First-principles data

crystal; space group; case; method; remark; net magnetic moment μ [μ_B/atom]; experiment
FeRe2CSn; P4/mmm, no. 123; -; DFT (PBE); "not the ground state; doubtful"; 0.27; -
BaFe2ZrO6; R3, no. 146; -; LDA (VWN)+U; -; 0.00; -
Pd14Ni6Bi6Sb; R-3, no. 148; -; DFT (PBE); -; 0.00; -
Mn2PdZn; P4/mmm, no. 123; -; DFT (PBE); -; 0.00; -
FeCoO2; P3m1; -; vdW-DF-C09; -; 1.68; -
BaEuTi2O6; P4/mmm, no. 123; -; DFT (PBEsol); -; 0.68; -
Fe2CoNi; P4/mmm; -; DFT-LDA; -; 2.04; -
PtNi3; P2/m, no. 10; external pressure of 12 GPa; DFT (PBEsol); -; 0.48; Ni0.75Pt0.25 (alloy) at ambient pressure: saturation moment per atom = 0.44 μB
YTiO3; R-3c, no. 167; -; DFT (PBE); -; 0.20; YTiO3 (orthorhombic GdFeO3-type perovskite, Pnma): saturation moment per atom = 0.16 μB (single crystal, magnetometry)
Co3NiSi2; Amm2, no. 38; -; DFT (PBE); -; 0.21; -
VAl3O6; R3, no. 146; -; DFT-LDA; -; 0.20; -
Ni4SiV3; Pm, no. 6; -; DFT (PBE); -; 0.25; -
KMnSiO4; P1; -; PBE+U; -; 0.57; -
NaLiMn4S8; F-43m, no. 216; external pressure of 5 GPa; DFT (PBEsol); -; 0.71; -
Ag2SnV3O8; Cc; -; r2SCAN meta-GGA; -; 0.00; -
NiPtF6; R-3, no. 148; ε_biax = +0.75% in the (0001) plane; LDA+U; -; 0.25; unstrained NiPtF6 (LiSbF6 type, R-3): saturation moment per atom = 0.136 μB (4.2 K, magnetization vs 1/H)
VSn3S8; P2/m, no. 10; -; PBE+D3(BJ); -; 0.06; -
RhPt2Ni; P3m1; on the lattice of CoPt2Ni; DFT (PBEsol); -; 0.42; -
Ba3VAlO6; C2/c; -; PBE+U; -; 0.18; -
RbLaMn4As4; C2/m; -; WC; -; 0.00; -
LaYCo4Cu4As4; Pm, no. 6; -; r2SCAN meta-GGA; -; 0.39; -
SbVAs2Cl2; P-6m2, no. 187; -; PBE+D3(BJ); -; 0.13; -
rokühnite (H4FeO2Cl2); -; ε_biax = +1.5% in the (010) plane; HSE06 hybrid DFT; -; 0.44; unstrained H4FeO2Cl2 (C2/m): saturation moment per atom = 0.4722 μB (in a saturating field, 4 K, static-field magnetization)
C15 ZrMn2; -; FM spin arrangement; r2SCAN meta-GGA; -; 0.81; -
KGdO2; R-3m, no. 166; -; DFT (PBEsol); -; 1.75; -
NiAs-type CrSb; P6_3/mmc, no. 194; FM spin arrangement; DFT-LDA; -; 1.25; -
H4CoO2Cl2; C2/m, no. 12; -; r2SCAN meta-GGA; -; 0.33; saturation moment per atom = 0.3333 μB (in a saturating field, 4 K, magnetization)
MnGeS2; C2/m, no. 12; (001) plane strained biaxially by -1.5%, remaining dimensions unchanged; HSE06 hybrid DFT; -; 0.00; -
IrCo2Ag; P4/mmm, no. 123; fixed TaCo2Ag cell; LDA (VWN); -; 1.11; -
Sr2RuNbO6; P4/mmm, no. 123; ε_biax = -4.5% in the (001) plane; SCAN; doubtful; 0.12; -
Ba4Fe6ReO16; C2, no. 5; -; r2SCAN meta-GGA; -; 0.04; -
Sr4WCr3O12; P4/mmm, no. 123; -; PBE+U; -; 0.10; -